Simulation summary

## In2V2O3S3 [C2], +1.6% (001) biaxial strain, out-of-plane dimension fixed
PBE results
electronic DOS in a window of about ±0.2 eV centered on the Fermi energy: 0.416 states/eV per atom
spin polarisation in the vicinity of the Fermi level: 85.40 %
largest local magnetic moment (spin contribution): 1.397 μ_B
strain energy: 5.254 meV per atom
average in-plane stress (tensile positive): 3.005 GPa

## LaAlGe [I41md], +0.75% uniaxial strain along [110]
PBEsol results
electronic DOS in a window of about ±0.2 eV centered on the Fermi energy: 0.233 states/eV per atom

## Ni4GeSi3 [Pm]
LDA results
electronic DOS in a window of about ±0.2 eV centered on the Fermi energy: 0.266 states/eV per atom

## LiNbO3-type manganese metastannate, (0001) in-plane biaxial strain of -4.5%
PBE results
remark: doubtful
electronic DOS in a window of about ±0.2 eV centered on the Fermi energy: 0.135 states/eV per atom

## ZrPtSi2 [Pmn21], +2.4% biaxial strain in the (001) plane
PBEsol results
electronic DOS in a window of about ±0.2 eV centered on the Fermi energy: 0.298 states/eV per atom
strain energy: 15.72 meV per atom
average in-plane stress (tensile positive): 6.537 GPa

## NbTaRuCo5 [Pmm2], external pressure of 2.5 GPa
PBEsol results
electronic DOS in a window of about ±0.2 eV centered on the Fermi energy: 0.990 states/eV per atom

## WMo5 [P2/m]
PBEsol results
electronic DOS in a window of about ±0.2 eV centered on the Fermi energy: 0.588 states/eV per atom

## BaAg2As2 [I4/mmm], external pressure of 20 GPa
PBEsol results
electronic DOS in a window of about ±0.2 eV centered on the Fermi energy: 0.392 states/eV per atom

## Hg2BiBr [R-3m], external pressure of 2 GPa
PBE results
electronic DOS in a window of about ±0.2 eV centered on the Fermi energy: 0.465 states/eV per atom
avg. Fermi velocity vF: 6.103 10⁵ m/s

## In2Te3 (diindium tritelluride), 2D sheet, +0.75% in-plane biaxial strain
WC results
electronic DOS in a window of about ±0.2 eV centered on the Fermi energy: 0.396 states/eV per atom

## WMo2AlN4 [Cm], (001) in-plane biaxial strain of +0.75%
LDA results
electronic DOS in a window of about ±0.2 eV centered on the Fermi energy: 0.368 states/eV per atom

## sudburyite (palladium monoantimonide) [P6_3/mmc]
PBE results
electronic DOS in a window of about ±0.2 eV centered on the Fermi energy: 0.476 states/eV per atom

## MgSiN2 [P-6m2]
r2SCAN results
electronic DOS in a window of about ±0.2 eV centered on the Fermi energy: 0.526 states/eV per atom
avg. Fermi velocity vF: 2.046 10⁵ m/s

## AgPt [P-6m2]
PBE results
electronic DOS in a window of about ±0.2 eV centered on the Fermi energy: 0.416 states/eV per atom
avg. Fermi velocity vF: 8.219 10⁵ m/s

## Cd3Al5 [P2/m]
PBEsol+D3 results
electronic DOS in a window of about ±0.2 eV centered on the Fermi energy: 0.365 states/eV per atom

## Ta6PtAl [Pm-3]
PBE results
remark: doubtful
electronic DOS in a window of about ±0.2 eV centered on the Fermi energy: 1.227 states/eV per atom

## Sr2HfMnO6 [P4/mmm]
WC results
remark: not the ground state; doubtful
electronic DOS in a window of about ±0.2 eV centered on the Fermi energy: 0.161 states/eV per atom
spin polarisation in the vicinity of the Fermi level: 85.08 %

## Sr2SbNbO6 [Pmm2]
optB86b-vdW results
electronic DOS in a window of about ±0.2 eV centered on the Fermi energy: 0.289 states/eV per atom

## Ru2FeSi [Fm-3m], on the lattice of Ru2GeSi
RPBE results
remark: doubtful
electronic DOS in a window of about ±0.2 eV centered on the Fermi energy: 0.597 states/eV per atom

## AgNiPI [R3m]
r2SCAN results
electronic DOS in a window of about ±0.2 eV centered on the Fermi energy: 0.491 states/eV per atom
avg. Fermi velocity vF: 3.386 10⁵ m/s

## WTe2, sheet, +1% uniaxial strain in its plane, at right angles to a shortest lattice vector
WC results
electronic DOS in a window of about ±0.2 eV centered on the Fermi energy: 0.176 states/eV per atom
strain energy: 1.443 meV per atom
σ2D (uniaxial, tensile positive): 1.099 N/m

## WPtSe4 [P2/m], at 0.5 GPa
optB88-vdW results
electronic DOS in a window of about ±0.2 eV centered on the Fermi energy: 0.544 states/eV per atom

## α-titanium
PBE results
electronic DOS in a window of about ±0.2 eV centered on the Fermi energy: 1.047 states/eV per atom
avg. Fermi velocity vF: 2.794 10⁵ m/s

## AuGaO2 [P3m1]
r2SCAN results
remark: doubtful
electronic DOS in a window of about ±0.2 eV centered on the Fermi energy: 0.254 states/eV per atom

## Co (cobalt metal) [Fm-3m], (001) in-plane biaxial strain of -1.2%
PBE results
electronic DOS in a window of about ±0.2 eV centered on the Fermi energy: 1.173 states/eV per atom
avg. Fermi velocity vF: 3.720 10⁵ m/s
spin polarisation in the vicinity of the Fermi level: -73.57 %
largest local magnetic moment (spin contribution): 1.733 μ_B
strain energy: 2.990 meV per atom
average in-plane stress (tensile positive): -3.458 GPa
experiment: Co (cubic close-packed (fcc), nanocrystalline, Fm-3m): ordered moment = 1.8 μB (film, 21.6 nm, for Co, 300 K, SQUID magnetometry)

## BaNbPO2 [P4/mmm]
r2SCAN results
electronic DOS in a window of about ±0.2 eV centered on the Fermi energy: 0.223 states/eV per atom
isotropic shear modulus μ (Hill approximation): 75.71 GPa
isotropic Young's modulus in the Voigt–Reuss–Hill (VRH) scheme: 190.9 GPa
elastic stiffness constant C11: 248.9 GPa
elastic stiffness constant C12: 132.8 GPa
elastic stiffness constant C13: 48.45 GPa

## cubic vanadium mononitride
PBE results
electronic DOS in a window of about ±0.2 eV centered on the Fermi energy: 0.882 states/eV per atom

## AuIn [P-3m1]
revPBE results
electronic DOS in a window of about ±0.2 eV centered on the Fermi energy: 0.394 states/eV per atom

## Ti2SSe3, sheet
r2SCAN+rVV10 results
electronic DOS in a window of about ±0.2 eV centered on the Fermi energy: 0.203 states/eV per atom

## FeIr2Ni [P-6m2]
PBEsol results
remark: doubtful
electronic DOS in a window of about ±0.2 eV centered on the Fermi energy: 1.070 states/eV per atom

## TeMoO6 [P4/mmm], external pressure of 3 GPa
MS2 results
remark: doubtful: the average over energy may be far from the value at the Fermi level itself, and can even change the other way
electronic DOS in a window of about ±0.2 eV centered on the Fermi energy: 0.054 states/eV per atom

## IrPt3Si4 [Pm], +2.4% biaxial strain in the (010) plane, other dimensions held
PBE results
electronic DOS in a window of about ±0.2 eV centered on the Fermi energy: 0.267 states/eV per atom
strain energy: 21.54 meV per atom
average in-plane stress (tensile positive): 8.852 GPa